DFT results

## Cu1 Ga1 Hg2 S1 Se3 [Cm], Cm chemical order, 50% hetero-pairs
MACE-MPA-0 (machine-learned potential) results
average volume per atom: 25.6 Å³ per atom

## Au1 I1 [Cmcm]
HSE06+D3 results
average volume per atom: 36.5 Å³ per atom
lab value: Au1 I1 (P42/ncm): volume = 32.48 Å³/atom (diffraction)

## ordered Zr<sub>0.5</sub>Ti<sub>0.5</sub>FeIrSi [P-4m2]
DFT (PBEsol) results
average volume per atom: 13.3 Å³ per atom

## ordered BeSe<sub>0.5</sub>S<sub>0.5</sub> [P-4m2]
DFT (PBEsol) results
average volume per atom: 15.5 Å³ per atom

## Ca1 Cu3 Si2 [P6<sub>3</sub>/mmc]
DFT (PBEsol) results
average volume per atom: 15.5 Å³ per atom

## ordered Mg<sub>0.75</sub>Zn<sub>0.25</sub>Se<sub>0.25</sub>S<sub>0.5</sub>Te<sub>0.25</sub> [C2]
DFT (r2SCAN) results
average volume per atom: 25.0 Å³ per atom

## ordered KLi<sub>2</sub>Sb<sub>0.5</sub>As<sub>0.5</sub> [Pmm2]
MACE-MPA-0 (machine-learned potential) results
average volume per atom: 25.7 Å³ per atom

## Gadox (Gd<sub>2</sub>O<sub>2</sub>S), +1.5% equibiaxial strain in (11-20)
DFT (PBEsol) results
average volume per atom: 17.0 Å³ per atom
lab value: unstrained Gd2O2S (P-3m1): volume = 17.12 Å³/atom (diffraction)

## Pt2NiAgCo8 [P2/m]
PET-OMat-S (machine-learned potential) results
average volume per atom: 12.4 Å³ per atom

## ordered Sn<sub>0.5</sub>Ge<sub>0.5</sub> [F-43m]
DFT (PBEsol) results
average volume per atom: 28.6 Å³ per atom

## CrB-type LaGa [Cmcm]
DFT (PBEsol) results
average volume per atom: 26.5 Å³ per atom

## As4 Ge1 S7 [P-3m1]
r²SCAN+rVV10 results
average volume per atom: 20.1 Å³ per atom

## H1 Hg1 O1 [C2/m]
vdW-DF2 results
average volume per atom: 19.0 Å³ per atom

## Ga2 In1 [I4/mmm]
PET-OMat-S (machine-learned potential) results
average volume per atom: 21.8 Å³ per atom

## Hg1 Pb3 Te4 [P-43m]
DFT (LDA) results
average volume per atom: 42.9 Å³ per atom

## ordered Hg<sub>0.4</sub>Cd<sub>0.6</sub>Te [R3m], -1% equibiaxial strain in (11-20)
SOGGA results
average volume per atom: 33.6 Å³ per atom

## Cs1 Cu1 F4 [P4/mmm]
DFT (LDA) results
average volume per atom: 14.7 Å³ per atom

## PbCd4Se5 [Imm2], -3% uniaxial strain along [001]
PET-MAD-S 1.6+D3(BJ) (machine-learned potential) results
average volume per atom: 30.1 Å³ per atom

## C18H16O4S2 [P21/c], at 2 GPa
rVV10 results
average volume per atom: 8.9 Å³ per atom
lab value: C18H16O4S2 (P21/c) at ambient pressure: volume = 10.39 Å³/atom (293 K, diffraction)

## rhombohedral WS<sub>2</sub>
rev-vdW-DF2 results
average volume per atom: 18.0 Å³ per atom
lab value: volume = 17.74 Å³/atom (diffraction)

## Ag12 Cu1 In3 [P4/mmm], uniaxial strain ∥ [110]: +1.2%
DFT (r2SCAN) results
average volume per atom: 17.8 Å³ per atom

## D1a TiCu<sub>4</sub>, +1.5% equibiaxial strain in (001)
PET-OMat-S (machine-learned potential) results
average volume per atom: 12.7 Å³ per atom

## ordered Mn<sub>8</sub>Sn<sub>0.5</sub>Ge<sub>0.5</sub> [C2/m], uniaxial strain ∥ [010]: +2.4%
DFT (PBEsol) results
average volume per atom: 11.2 Å³ per atom

## C1 Ge6 Si1 [P3m1], -3.6% equibiaxial strain in (0001)
DFT (PBEsol) results
average volume per atom: 18.5 Å³ per atom